Calculated properties

| Crystal | Symmetry | Case | Functional | Remark | Result | experiment |
|---|---|---|---|---|---|---|
| Cs2HgF4 | No. 139 | (001) biaxial strain, ε_∥ = +3%, ε_⊥ = 0 | DFT-LDA | - | mean NN distance 2.423 Å; min. Cs–1NN distance 2.877 Å; longest Cs bond length in the first coordination shell 3.312 Å | - |
| Ba2Sc4HfZrO12 | No. 6 | at 4 GPa | optB88-vdW | - | average volume per atom 12.5 Å³/atom | - |
| LaLuO3 | No. 156 | at 8 GPa | PBE+D3(BJ) | - | calculated direct gap E_g,dir 4.525 eV | LaLuO3 (perovskite, Pnma) at ambient pressure: optical gap 5.6 eV |
| In2GaAlO6 | Cm | +4.5% shear strain between [100] and [010] | optB88-vdW | - | calculated bandgap 1.14 eV | - |
| Pb6SSe2Te3 | No. 5 | (100) biaxial strain, ε_∥ = +2.4%, ε_⊥ = 0 | SevenNet-l3i5 (machine-learned potential) | - | E_strained − E_unstrained 6.559 meV per atom; average in-plane stress (σ_xx + σ_yy)/2 (tensile > 0) 1.263 GPa | - |
| CuInO3 | No. 160 | - | DFT (PBEsol) | - | average volume per atom 11.3 Å³/atom | - |
| Al2AsSb | No. 160 | +1% uniaxial strain parallel to [11-20] | r2SCAN meta-GGA | - | average transverse strain -0.239 % | - |
| ZnSnO2 | No. 99 | at 4 GPa | PBE+D3(BJ) | - | average volume per atom 14.8 Å³/atom | - |
| HfZr3O8 | No. 121 | +1.5% uniaxial strain parallel to [001] | DFT (PBEsol) | - | calculated bandgap 4.08 eV | - |
| Cd2Zn2TeSe3 | No. 42 | - | DFT (PBE) | - | cell parameter a 8.531 Å; b-axis length 8.586 Å; c lattice constant 12.24 Å; D_calc 5.333 g/cm³; mean NN distance 2.572 Å | - |
| VCoSi | F-43m | +2% biaxial strain in the (001) plane | DFT (PBEsol) | - | average volume per atom 13.2 Å³/atom | unstrained VCoSi (Pnma): volume 12.23 Å³/atom (293 K, diffraction) |
| NaSb | No. 14 | under biaxial strain of -2.4% in the (100) plane | DFT (PBEsol) | - | average volume per atom 28.2 Å³/atom | unstrained NaSb (P21/c): volume 29.80 Å³/atom (diffraction) |
| Hf2TiGeO8 | No. 3 | -0.75% uniaxial strain parallel to [001] | r2SCAN meta-GGA | doubtful | electron band mass 1.26 mₑ | - |
| InN | No. 187 | - | DFT (PBEsol) | - | average electron speed at the Fermi level 4.094 10⁵ m/s; E − E_WZ 535.6 meV per atom | - |
| Ni4TiSiO8 | No. 216 | -0.8% uniaxial strain parallel to [001] | rigid-ion Morse (force field) | - | average volume per atom 10.0 Å³/atom | - |
| Cu6AlGa | No. 25 | at 5 GPa | DFT (PBEsol) | - | average volume per atom 11.6 Å³/atom | - |
| Pb2ZrTiO6 | No. 99 | under biaxial strain of -1.5% in the (001) plane | DFT (PBEsol) | - | calculated direct gap E_g,dir 2.710 eV | - |
| KSb2NbO6 | P4mm | - | GW (G0W0 from PBE) | - | calculated direct gap E_g,dir 1.957 eV | - |
| InBNP | P3m1 | on the lattice of GaBNP | PBE0 | - | calculated direct gap E_g,dir 1.970 eV | - |
| Ga3AlP2As2 | Cm | - | PBE+D3(BJ) | - | average volume per atom 21.8 Å³/atom | - |
| Al2PSb | No. 160 | under biaxial strain of -1% in the (10-10) plane | PET-OMAD-S (machine-learned potential) | - | wavenumber of the lowest-lying optical phonon at the Brillouin zone centre (negative if imaginary) 67.38 cm-1 | - |
| Ti2TaNbCo8 | R3m | +3% uniaxial strain along [11-20] | DFT (PBEsol) | - | average DOS within approximately ±0.4 eV of the Fermi level 1.435 states/eV per atom; E_strained − E_unstrained 10.70 meV per atom; σ (uniaxial, tension positive) 9.542 GPa | - |
| BaScIr6Si4 | P6/mmm | - | DFT (PBE) | doubtful | average DOS within approximately ±0.4 eV of the Fermi level 0.335 states/eV per atom | - |
| anatase-type SnO2 | No. 141 | under biaxial strain of -4.5% in the (100) plane | rigid-ion Morse (force field) | - | E_strained − E_unstrained 68.57 meV per atom; average in-plane stress (σ_xx + σ_yy)/2 (tensile > 0) -20.38 GPa | - |
| 2H-WSe2 | P63/mmc | +0.8% uniaxial strain along [1-100] | GFN1-xTB (tight binding) | without LO-TO splitting | highest Γ-point phonon frequency 309 cm-1 | unstrained WSe2 (P63/mmc): highest zone-centre phonon 310 cm⁻¹ (resonant Raman scattering) |
| Ti3Ta2Ru4Cu | No. 99 | - | DFT (PBEsol) | - | enthalpy of formation -0.46 eV per atom | - |
| NiAl2 | P-3m1 | -2.4% uniaxial strain along [0001], other dimensions held | rev-vdW-DF2 | - | calculated bandgap 0.00 eV | - |
| Ti2VNb6O21 | No. 8 | - | r2SCAN meta-GGA | - | total magnetic moment per atom 0.03 Bohr magnetons per atom | - |
| Sn2GeSi7 | No. 8 | under biaxial strain of +1% in the (010) plane | PET-OMat-S (machine-learned potential) | - | average volume per atom 23.7 Å³/atom | - |
| MoSSe | - | sheet | GFN1-xTB (tight binding) | without LO-TO splitting | highest Γ-point phonon frequency 382 cm-1 | - |
| Mg2Zn3S3Se2 | No. 160 | - | DFT-LDA | - | electron band mass 0.15 mₑ | - |
| Sc2NbVGa4Sb4 | No. 21 | - | PET-OMat-S (machine-learned potential) | - | average volume per atom 20.0 Å³/atom | - |